Simulation summary

formula	space group	system	experiment	method	calculated bandgap [eV]
BN	P6̄m2	two-dimensional crystal, 3 layers	BN (P-6m2): optical gap 6.15 eV (nanostructure, 1 layer, 4 K, deep-UV reflectance contrast)	rev-vdW-DF2	4.38